Computed values

[HSE] CdPt5Pd2 (space group I4/mmm, tetragonal): average volume per atom = 15.4 Å³/atom
[rigid-ion Morse (force field)] Ba4Sn3O10 (space group I4/mmm, tetragonal): average volume per atom = 15.0 Å³/atom
[r²SCAN] SrCu2GeTe4 (space group I-42m, tetragonal) (remark: doubtful: it relaxed to a cell whose proportions differ from the given one's by over 8%): average volume per atom = 30.2 Å³/atom
[GGA-PBEsol] D022 NbPd3 (space group I4/mmm), at 2 GPa: average volume per atom = 14.9 Å³/atom [experiment: NbPd3 (I4/mmm) at ambient pressure: volume 14.90 Å³/atom (diffraction)]
[r²SCAN+D3(BJ)] ScPS4 (space group P-1): average volume per atom = 21.7 Å³/atom
[PET-OMat-S (machine-learned potential)] NiCuAl2 (space group Cmme, orthorhombic): average volume per atom = 12.8 Å³/atom
[MACE-MPA-0 (machine-learned potential)] Li3CrO3H3 (space group R3, rhombohedral): average volume per atom = 9.9 Å³/atom
[GGA-PBEsol] In5GaP4Sb2 (space group Cm, monoclinic): average volume per atom = 27.2 Å³/atom
[PET-OMat-S+D3(BJ) (machine-learned potential)] C12H6Se6 (space group C2/c, monoclinic), P = 2 GPa: average volume per atom = 12.9 Å³/atom [experiment: C12H6Se6 (C2/c) at ambient pressure: volume 16.01 Å³/atom (295 K, diffraction)]
[MS2] ordered TiP0.5Sb0.5 (space group P6_3/mmc, hexagonal): average volume per atom = 17.7 Å³/atom
[mBEEF] CsTaCl6 (space group C2/m, monoclinic): average volume per atom = 34.2 Å³/atom
[PET-OMAD-S (machine-learned potential)] ordered Hg0.4Zn0.6S (space group R3m, rhombohedral): average volume per atom = 21.5 Å³/atom
[r²SCAN] Cd2HgMg2S4Se (space group C2), C2 order with 50% unlike pairs: average volume per atom = 20.2 Å³/atom
[GGA-PBEsol] PdNi2CuIn2 (space group Cmmm, orthorhombic): average volume per atom = 16.7 Å³/atom
[HSE] MgCdCu3Ga (space group P6_3mc, hexagonal): average volume per atom = 15.1 Å³/atom
[GGA-PBE] YMn6Sn4Ge2 (space group P6/mmm, hexagonal): average volume per atom = 16.6 Å³/atom